DFT results

compound; symmetry; method; remark; result; expt.
Mo7Ag; P4/mmm; EAM (force field); -; "elastic stiffness coefficient c44 106.5 GPa; Voigt-Reuss-Hill Poisson ratio ν_VRH 0.287; isotropic aggregate V_P 5.998 km s⁻¹; transverse acoustic velocity v_T in polycrystalline form 3.276 km s⁻¹; Debye temperature (elastic) 432.5 K"; -
HfTiSi; P-62m; PET-OMat-S (machine-learned potential); -; "elastic stiffness coefficient c44 96.91 GPa; Voigt-Reuss-Hill Poisson ratio ν_VRH 0.271; isotropic aggregate V_P 5.391 km s⁻¹; transverse acoustic velocity v_T in polycrystalline form 3.022 km s⁻¹; Debye temperature (elastic) 387.4 K"; -
ZrTa2Al4; I4/mmm; SevenNet-0 (machine-learned potential); -; "elastic stiffness coefficient c44 10.37 GPa; Voigt-Reuss-Hill Poisson ratio ν_VRH 0.420; isotropic aggregate V_P 4.646 km s⁻¹; transverse acoustic velocity v_T in polycrystalline form 1.727 km s⁻¹; Debye temperature (elastic) 222.4 K"; -
AuIrO2; P6_3/mmc; MACE-MPA-0 (machine-learned potential); -; "elastic stiffness coefficient c44 30.54 GPa; Voigt-Reuss-Hill Poisson ratio ν_VRH 0.424; isotropic aggregate V_P 3.353 km s⁻¹; transverse acoustic velocity v_T in polycrystalline form 1.216 km s⁻¹; Debye temperature (elastic) 172.7 K"; -
Zr2VSi2; P4/mbm; SevenNet-0 (machine-learned potential); -; "elastic stiffness coefficient c44 72.01 GPa; Voigt-Reuss-Hill Poisson ratio ν_VRH 0.349; isotropic aggregate V_P 6.222 km s⁻¹; transverse acoustic velocity v_T in polycrystalline form 2.999 km s⁻¹; Debye temperature (elastic) 389.1 K"; -
AuCuGa2Se4; I-4; PBEsol; -; "elastic stiffness coefficient c44 30.37 GPa; Voigt-Reuss-Hill Poisson ratio ν_VRH 0.344; isotropic aggregate V_P 3.929 km s⁻¹; transverse acoustic velocity v_T in polycrystalline form 1.918 km s⁻¹; Debye temperature (elastic) 226.3 K"; -
Zn2NH; R-3m; LDA; -; elastic stiffness coefficient c44 -71.07 GPa; -
GaAl4As3P2; R3m; PET-OMAD-S (machine-learned potential); -; "elastic stiffness coefficient c44 33.01 GPa; Voigt-Reuss-Hill Poisson ratio ν_VRH 0.277; empirical Vickers hardness estimate 5.731 GPa; isotropic aggregate V_P 5.899 km s⁻¹; transverse acoustic velocity v_T in polycrystalline form 3.278 km s⁻¹; Debye temperature (elastic) 388.9 K"; -
Hf2GeN; P6_3/mmc; PET-OMat-S (machine-learned potential); -; "elastic stiffness coefficient c44 113.7 GPa; Voigt-Reuss-Hill Poisson ratio ν_VRH 0.287; isotropic aggregate V_P 4.769 km s⁻¹; transverse acoustic velocity v_T in polycrystalline form 2.607 km s⁻¹; Debye temperature (elastic) 347.9 K"; -
Ti2ZnSn; I4/mmm; MACE-MPA-0 (machine-learned potential); -; "elastic stiffness coefficient c44 95.23 GPa; Voigt-Reuss-Hill Poisson ratio ν_VRH 0.279; isotropic aggregate V_P 5.340 km s⁻¹; transverse acoustic velocity v_T in polycrystalline form 2.955 km s⁻¹; Debye temperature (elastic) 379.6 K"; -
CdHg2ZnTe4; P-4m2; PET-OMat-S (machine-learned potential); -; "elastic stiffness coefficient c44 21.95 GPa; Voigt-Reuss-Hill Poisson ratio ν_VRH 0.306; isotropic aggregate V_P 2.927 km s⁻¹; transverse acoustic velocity v_T in polycrystalline form 1.549 km s⁻¹; Debye temperature (elastic) 157.8 K"; -
Al2CO; P-4m2; MACE-MPA-0 (machine-learned potential); -; "elastic stiffness coefficient c44 113.8 GPa; Voigt-Reuss-Hill Poisson ratio ν_VRH 0.273; isotropic aggregate V_P 9.929 km s⁻¹; transverse acoustic velocity v_T in polycrystalline form 5.545 km s⁻¹; Debye temperature (elastic) 819.5 K"; -
AgCuTl2Te4; I-4; PBEsol; -; "elastic stiffness coefficient c44 19.81 GPa; Voigt-Reuss-Hill Poisson ratio ν_VRH 0.351; isotropic aggregate V_P 2.977 km s⁻¹; transverse acoustic velocity v_T in polycrystalline form 1.426 km s⁻¹; Debye temperature (elastic) 149.8 K"; -
LaPt2Mg2; P4/mmm; MACE-MPA-0 (machine-learned potential); -; "elastic stiffness coefficient c44 16.65 GPa; Voigt-Reuss-Hill Poisson ratio ν_VRH 0.387; isotropic aggregate V_P 3.397 km s⁻¹; transverse acoustic velocity v_T in polycrystalline form 1.457 km s⁻¹; Debye temperature (elastic) 176.2 K"; -
Ta3Nb3CN2; P3m1; PET-OMAD-S (machine-learned potential); -; "elastic stiffness coefficient c44 74.10 GPa; Voigt-Reuss-Hill Poisson ratio ν_VRH 0.329; isotropic aggregate V_P 5.474 km s⁻¹; transverse acoustic velocity v_T in polycrystalline form 2.764 km s⁻¹; Debye temperature (elastic) 388.6 K"; -
SrCa2S3; P-3m1; PET-OMAD-S (machine-learned potential); -; "elastic stiffness coefficient c44 45.25 GPa; Voigt-Reuss-Hill Poisson ratio ν_VRH 0.232; isotropic aggregate V_P 5.861 km s⁻¹; transverse acoustic velocity v_T in polycrystalline form 3.464 km s⁻¹; Debye temperature (elastic) 397.7 K"; -
CaMgSe2; R3m; PET-MAD-S 1.6 (machine-learned potential); -; "elastic stiffness coefficient c44 27.46 GPa; Voigt-Reuss-Hill Poisson ratio ν_VRH 0.239; isotropic aggregate V_P 5.041 km s⁻¹; transverse acoustic velocity v_T in polycrystalline form 2.951 km s⁻¹; Debye temperature (elastic) 340.6 K"; -
BeHg2Zn2Te5; R3m; PET-OMat-S (machine-learned potential); -; "elastic stiffness coefficient c44 17.57 GPa; Voigt-Reuss-Hill Poisson ratio ν_VRH 0.300; isotropic aggregate V_P 3.178 km s⁻¹; transverse acoustic velocity v_T in polycrystalline form 1.698 km s⁻¹; Debye temperature (elastic) 179.8 K"; -
LiCd2GaTe4; I-42m; SevenNet-0 (machine-learned potential); -; "elastic stiffness coefficient c44 14.32 GPa; Voigt-Reuss-Hill Poisson ratio ν_VRH 0.336; isotropic aggregate V_P 2.874 km s⁻¹; transverse acoustic velocity v_T in polycrystalline form 1.428 km s⁻¹; Debye temperature (elastic) 147.9 K"; -
Cs2PbCl2At2; I4/mmm; PET-MAD-S 1.6 (machine-learned potential); -; "elastic stiffness coefficient c44 6.05 GPa; Voigt-Reuss-Hill Poisson ratio ν_VRH 0.236"; -
ZnAg2SiTe4; I-42m; PET-OMat-S+D3(BJ) (machine-learned potential); -; "elastic stiffness coefficient c44 21.26 GPa; Voigt-Reuss-Hill Poisson ratio ν_VRH 0.358; isotropic aggregate V_P 3.451 km s⁻¹; transverse acoustic velocity v_T in polycrystalline form 1.625 km s⁻¹; Debye temperature (elastic) 176.5 K"; -
Y3RuZn2; P4/mmm; SevenNet-l3i5 (machine-learned potential); -; "elastic stiffness coefficient c44 24.95 GPa; Voigt-Reuss-Hill Poisson ratio ν_VRH 0.359; isotropic aggregate V_P 4.325 km s⁻¹; transverse acoustic velocity v_T in polycrystalline form 2.030 km s⁻¹; Debye temperature (elastic) 243.4 K"; -
Ti4AgZn; P4/mmm; MACE-MPA-0 (machine-learned potential); doubtful: it relaxed to a cell whose proportions differ from the given one's by over 8%; "elastic stiffness coefficient c44 70.45 GPa; Voigt-Reuss-Hill Poisson ratio ν_VRH 0.335; isotropic aggregate V_P 5.317 km s⁻¹; transverse acoustic velocity v_T in polycrystalline form 2.652 km s⁻¹; Debye temperature (elastic) 346.7 K"; -
TiRh2In; P4/mmm; PET-MAD-S 1.6 (machine-learned potential); doubtful: it relaxed to a cell whose proportions differ from the given one's by over 8%; "elastic stiffness coefficient c44 66.50 GPa; Voigt-Reuss-Hill Poisson ratio ν_VRH 0.370; isotropic aggregate V_P 4.855 km s⁻¹; transverse acoustic velocity v_T in polycrystalline form 2.207 km s⁻¹; Debye temperature (elastic) 295.2 K"; -
CdHg3Se3Te; R3m; PBEsol; -; "elastic stiffness coefficient c44 12.18 GPa; Voigt-Reuss-Hill Poisson ratio ν_VRH 0.367; isotropic aggregate V_P 3.002 km s⁻¹; transverse acoustic velocity v_T in polycrystalline form 1.374 km s⁻¹; Debye temperature (elastic) 148.3 K"; -
BaSr2Ga; P4mm; PET-OMAD-S (machine-learned potential); -; "elastic stiffness coefficient c44 11.94 GPa; Voigt-Reuss-Hill Poisson ratio ν_VRH 0.214; isotropic aggregate V_P 2.810 km s⁻¹; transverse acoustic velocity v_T in polycrystalline form 1.696 km s⁻¹; Debye temperature (elastic) 161.6 K"; -
Mg3AlB8; P6/mmm; MACE-MPA-0 (machine-learned potential); -; "elastic stiffness coefficient c44 61.89 GPa; Voigt-Reuss-Hill Poisson ratio ν_VRH 0.254; isotropic aggregate V_P 10.80 km s⁻¹; transverse acoustic velocity v_T in polycrystalline form 6.204 km s⁻¹; Debye temperature (elastic) 982.6 K"; -
MnFe3; Pm-3n; PBEsol; doubtful; "elastic stiffness coefficient c44 83.72 GPa; maximum zone-centre vibrational frequency of the computational cell 398.6 cm^-1; highest spin magnetic moment among all atomic sites 1.985 Bohr magnetons; Voigt-Reuss-Hill Poisson ratio ν_VRH 0.238; isotropic aggregate V_P 6.332 km s⁻¹; transverse acoustic velocity v_T in polycrystalline form 3.712 km s⁻¹"; -
rutile SnO2; -; PBEsol; -; "elastic stiffness coefficient c44 88.22 GPa; Voigt-Reuss-Hill Poisson ratio ν_VRH 0.301; isotropic aggregate V_P 6.698 km s⁻¹; transverse acoustic velocity v_T in polycrystalline form 3.571 km s⁻¹; Debye temperature (elastic) 515.7 K"; C44 103.7 GPa (single crystal), Poisson's ratio 0.29 (single crystal, Voigt-Reuss-Hill average of ultrasonic elastic constants), longitudinal speed of sound 6.91 km/s (polycrystal, ultrasonic), transverse speed of sound 3.84 km/s (rutile), Debye temperature 555 K (single crystal, from elastic constants, from ultrasonic elastic constants)
Y4ZnGa3; P4/mmm; PET-OMat-S (machine-learned potential); -; "elastic stiffness coefficient c44 54.97 GPa; Voigt-Reuss-Hill Poisson ratio ν_VRH 0.308; isotropic aggregate V_P 4.177 km s⁻¹; transverse acoustic velocity v_T in polycrystalline form 2.200 km s⁻¹; Debye temperature (elastic) 258.2 K"; -
ordered ZnSn0.5Ge0.5O3; R3; SevenNet-0+D3(BJ) (machine-learned potential); -; "elastic stiffness coefficient c44 20.59 GPa; Voigt-Reuss-Hill Poisson ratio ν_VRH 0.388; isotropic aggregate V_P 5.767 km s⁻¹; transverse acoustic velocity v_T in polycrystalline form 2.468 km s⁻¹; Debye temperature (elastic) 374.7 K"; -
La6CoO12; R-3; PBEsol; -; "elastic stiffness coefficient c44 40.31 GPa; highest spin magnetic moment among all atomic sites 1.642 Bohr magnetons; Voigt-Reuss-Hill Poisson ratio ν_VRH 0.354; isotropic aggregate V_P 5.375 km s⁻¹; transverse acoustic velocity v_T in polycrystalline form 2.554 km s⁻¹; Debye temperature (elastic) 345.1 K"; -